Within DFT-r2SCAN, orthorhombic Zr3CdSe (Cmcm) is found to have a formation energy of -0.6 eV/atom. monoclinic Sc3Y3C2 (C2/m) (C2/m order with 50% unlike pairs) was studied in rev-vdW-DF2, where its density of states within about 0.2 eV of the Fermi level equals 1.220 states/eV per atom. cubic Co3Pt (Pm-3m) was studied in PET-OMat-S (machine-learned potential), where its lowest optical phonon at the zone centre (negative if imaginary) equals 109.9 cm⁻¹. Within DD-PBE0, monoclinic C6Cl4O2 (P21/c) is found to have a computed smallest direct gap of 3.778 eV. Within MACE-MPA-0 (machine-learned potential), orthorhombic Cu2Se3 (Immm) is found to have a shear modulus (Hill average) of 20.15 GPa, a Young's modulus (Hill average) of 54.37 GPa, a Poisson's ratio (Hill average) of 0.349, a longitudinal speed of sound in a polycrystal of 3.790 km/s, a transverse speed of sound in a polycrystal of 1.823 km/s and an elastic Debye temperature of 225.0 K. monoclinic NbTaPtTe6 (Cm) (+3% biaxial strain in the (001) plane, other dimensions held) was studied in HSE12s, where its computed band gap equals 0.0 eV. trigonal Al6N2P3As (P3m1) (at 2 GPa) was studied in DFT-PBEsol, where its reflectance at 589 nm equals 26.93 %, its refractive index at 589 nm equals 3.152, its extinction coefficient at 589 nm equals 0.126, its refractive index at 193 nm equals 1.781 and its extinction coefficient at 193 nm equals 2.542. Within DFT-HSE06, rhombohedral Ni4LiSb2 (R-3m) is found to have a computed band gap of 0.0 eV. Within GAM, tetragonal Sr6CTeCl6 (P4/mmm) is found to have a shear modulus (Hill average) of 17.62 GPa, a Young's modulus (Hill average) of 44.11 GPa, an elastic constant C11 of 66.61 GPa, an elastic constant C12 of 10.20 GPa, an elastic constant C13 of 11.12 GPa and an elastic constant C33 of 68.66 GPa. Within DFT-r2SCAN, trigonal RhBaO6Br (P312) (on the lattice of BaRhO6I) is found to have an elastic constant C44 of 32.65 GPa, a Poisson's ratio (Hill average) of 0.277, a longitudinal speed of sound in a polycrystal of 5.162 km/s, a transverse speed of sound in a polycrystal of 2.869 km/s and an elastic Debye temperature of 383.4 K. Within DFT-PBEsol, orthorhombic TiSi2C3 (Cmc21) is found to have a volume of 11 Å³/atom. Within GLLB-SC, tetragonal GaCdZnLiSe4 (I-4) (+0.75% biaxial strain in the (110) plane) is found to have a hole mass (harmonic mean over directions) of 0.399 m_e. cubic Ir7Sb (Fm-3m) was studied in PET-OMat-S (machine-learned potential), where its formation energy equals 0.1 eV/atom. monoclinic FeCu4Si2S7 (C2) was studied in mBJ (remark: not the ground state), where its largest spin moment on one atom equals 3.397 μB. Within DFT-PBEsol, hexagonal Ni3V (P63/mmc) is found to have a density of states within about 0.2 eV of the Fermi level of 0.869 states/eV per atom. monoclinic Gd2BaSe3 (C2/m) (-0.8% biaxial strain in the (100) plane) was studied in DFT-r2SCAN, where its volume equals 28 Å³/atom. Within DFT-PBEsol, cubic GaNiFeTi (F-43m) (remark: not the ground state) is found to have an elastic Debye temperature of 419.6 K. Within SevenNet-0+D3(BJ) (machine-learned potential), orthorhombic ZrGeO4 (Cmmm) (remark: without LO-TO splitting) is found to have a highest zone-center phonon frequency of 769 cm-1. In experiments on ZrGeO4 (I41/a), the highest zone-centre phonon is 802 cm⁻¹ (powder, Raman spectroscopy). Within DFT-PBEsol, hexagonal TlPdY (P-62m) is found to have a formation energy of -0.7 eV/atom. orthorhombic TaLa2N3O (Immm) was studied in DFT-HSE06 (remark: without LO-TO splitting), where its highest zone-center phonon frequency equals 658 cm-1. monoclinic CaSrBa2S4 (P2/m) was studied in DFT-r2SCAN, where its bulk modulus equals 50 GPa. rhombohedral ZnSnPb3Te5 (R3m) was studied in MACE-MPA-0 (machine-learned potential) (remark: without LO-TO splitting), where its highest zone-center phonon frequency equals 138 cm-1. Within DFT-PBEsol, rhombohedral Zn3CdSe2Te2 (R3m) is found to have a mean electron effective mass of 0.07 m_e. Within optB88-vdW, triclinic C10H9N3 (P-1) (at 2 GPa) is found to have a hole mass (harmonic mean over directions) of 2.491 m_e.